tetragonal BiAsO₄ (I4̄, #82), at 0.5 GPa by HSE06 => calculated smallest direct gap 4.661 eV
cubic LiH (lithium hydride) (Fm3̄m, #225), +1.6% uniaxial strain along [111], other dimensions held by GW (G0W0@LDA) => calculated smallest direct gap 4.641 eV
trigonal Y₃Al₂InN₆ (yttrium aluminum indium nitride) (P31m, #157) by rev-vdW-DF2 => calculated smallest direct gap 1.194 eV
tetragonal CaWO₄ by GGA-PBEsol => calculated smallest direct gap 3.957 eV
alpha-MgSO₄, -1.5% biaxial strain in the (001) plane by LAK => calculated smallest direct gap 6.884 eV
monoclinic TiSiN₂O (Cc, #9), +2.4% biaxial strain in the (010) plane, other dimensions held by GGA-PBEsol => calculated smallest direct gap 2.298 eV
monoclinic CdHg₂Zn₅S₈ (cadmium mercury zinc sulfide) (Pm, #6) by GGA-PBE => calculated smallest direct gap 1.352 eV
WMo3S8 (Imm2), -2% uniaxial strain along [001] by TPSS => calculated smallest direct gap 1.581 eV
GeSi2O6 (C2), -1% uniaxial strain along [001] by HSE06@PBE => calculated smallest direct gap 6.678 eV
2H delafossite CuAlO₂, -1.2% biaxial strain in the (0001) plane by GGA-PBE => calculated smallest direct gap 2.532 eV
SnO2 (P3121) by HSEsol => calculated smallest direct gap 3.336 eV; vs experiment: SnO2 (P42/mnm): band gap = 3.5 eV (approximate)
tetragonal HfSnO₄ (hafnium tin oxide) (P4/mmm, #123), on the lattice of HfTiO4 by r²SCAN => calculated smallest direct gap 1.783 eV
orthorhombic BiSeCl (Pnma, #62), on the lattice of BiSCl by HSE06@PBE => calculated smallest direct gap 1.916 eV
tetragonal ordered W₀.₅Mo₀.₅O₃ (P4mm, #99) by PW91 => calculated smallest direct gap 0.164 eV
β-quartz SiO₂, +4.5% shear strain between [11-20] and [1-100] by HSE06@PBE => calculated smallest direct gap 7.523 eV; vs experiment: unstrained SiO2 (P42/mnm): optical gap = 8.75 eV (single crystal, 290 K, optical absorption threshold)
monoclinic ordered Hf₀.₅Zr₀.₅O₂ (Pc, #7), at 4 GPa by HSE06@PBE => calculated smallest direct gap 5.906 eV
trigonal ScGe₂SbTe₅ (P3m1, #156) by HSE06 => calculated smallest direct gap 0.657 eV
rhombohedral Y₂GaAlO₆ (yttrium gallium aluminum oxide) (R3, #146), on the lattice of Sc2GaAlO6 by HSE06 => calculated smallest direct gap 6.559 eV
rhombohedral perovskite KNbO₃, -0.5% uniaxial strain along [11-20] by r²SCAN => calculated smallest direct gap 3.700 eV
rhombohedral Li₂TaVO₆ (lithium tantalum vanadium oxide) (R3̄, #148) by GGA-PBEsol => calculated smallest direct gap 1.560 eV
tetragonal ordered Hf₀.₅Ti₀.₅O₂ (P4̄m2, #115), on the lattice of HfZrO4 by GGA-PBEsol => calculated smallest direct gap 2.199 eV
trigonal TlAu₃O₂ (thallium gold oxide) (P3̄m1, #164) by GGA-PBE => calculated smallest direct gap 1.233 eV
Li3SrAlTe4 (P-43m), +2% biaxial strain in the (001) plane by GGA-PBE => calculated smallest direct gap 1.297 eV
Ga2SeS (P-6m2) by PBE+D3(BJ) => calculated smallest direct gap 1.041 eV